DFT results

Task: estimate the DFT-PBEsol result for ZnSe (constrained to the MnSe lattice) (remark: without LO-TO splitting).
Answer: highest phonon wavenumber at q = 0 (without LO–TO splitting) 177 1/cm
Experiment gives unstrained ZnSe (zinc blende, F-43m) a highest zone-centre phonon of 205 cm⁻¹ (powder, 300 K, Raman scattering).

Q: What does DFT-PBEsol give for ordered Mg0.75Zn0.25O (space group Cmmm) (+2.4% biaxial strain in (001), no Poisson relaxation) (remark: without LO-TO splitting)?
A: The highest phonon wavenumber at q = 0 (without LO–TO splitting) is 523 1/cm.

Q: What does DFT-PBEsol give for trigonal Te (space group P3_121) ((10-10) in-plane biaxial strain of +1.5%) (remark: without LO-TO splitting)?
A: The highest phonon wavenumber at q = 0 (without LO–TO splitting) is 123 1/cm.
Experimentally, unstrained Te (P3221) has a highest zone-centre phonon of 141 cm⁻¹ (Raman at room temperature).

Task: estimate the DFT-PBEsol result for Sr2CaMoO6 (space group Fm-3m) (remark: without LO-TO splitting).
Answer: highest phonon wavenumber at q = 0 (without LO–TO splitting) 845 1/cm

Task: estimate the PET-OMat-S (machine-learned potential) result for HfVTi2Si4 (space group Pmm2) (remark: without LO-TO splitting).
Answer: highest phonon wavenumber at q = 0 (without LO–TO splitting) 402 1/cm

Q: What does DFT-PBEsol give for ordered SnS0.5Se0.5 (space group P4/mmm) (under uniaxial strain of +0.8% in the [100] direction) (remark: without LO-TO splitting)?
A: The highest phonon wavenumber at q = 0 (without LO–TO splitting) is 98 1/cm.

Q: What does PET-OMAD-S (machine-learned potential) give for CdTe (+1.5% biaxial strain in (001), no Poisson relaxation) (remark: without LO-TO splitting)?
A: The highest phonon wavenumber at q = 0 (without LO–TO splitting) is 136 1/cm.
Measurements on unstrained CdTe (F-43m) find a highest zone-centre phonon of 141 cm⁻¹ (Raman scattering).

Q: What does DFT-PBE give for PbFCl-type YOCl (sheared by +2.25% between the [001] and [100] axes) (remark: without LO-TO splitting)?
A: The highest phonon wavenumber at q = 0 (without LO–TO splitting) is 505 1/cm.

Q: What does DFT-PBE give for rock-salt CaS (space group Fm-3m) (remark: without LO-TO splitting)?
A: The highest phonon wavenumber at q = 0 (without LO–TO splitting) is 215 1/cm.
Measurements on it find a highest zone-centre phonon of 232 cm⁻¹ (infrared spectroscopy).

Q: What does DFT-PBE give for ordered In0.5Ga0.5Te (space group I222) (remark: without LO-TO splitting)?
A: The highest phonon wavenumber at q = 0 (without LO–TO splitting) is 195 1/cm.

Q: What does DFT (LDA) give for ZnGeN2 (space group P3m1) (remark: without LO-TO splitting)?
A: The highest phonon wavenumber at q = 0 (without LO–TO splitting) is 787 1/cm.
Measurements on ZnGeN2 (Pna21) find a highest zone-centre phonon of 785.9 cm⁻¹ (single crystal, polarized micro-Raman).

Task: estimate the PBE+D3(BJ) result for ordered In0.5Ga0.5Se (space group P6_3mc) ((0001) in-plane biaxial strain of -1.5%) (remark: without LO-TO splitting).
Answer: highest phonon wavenumber at q = 0 (without LO–TO splitting) 276 1/cm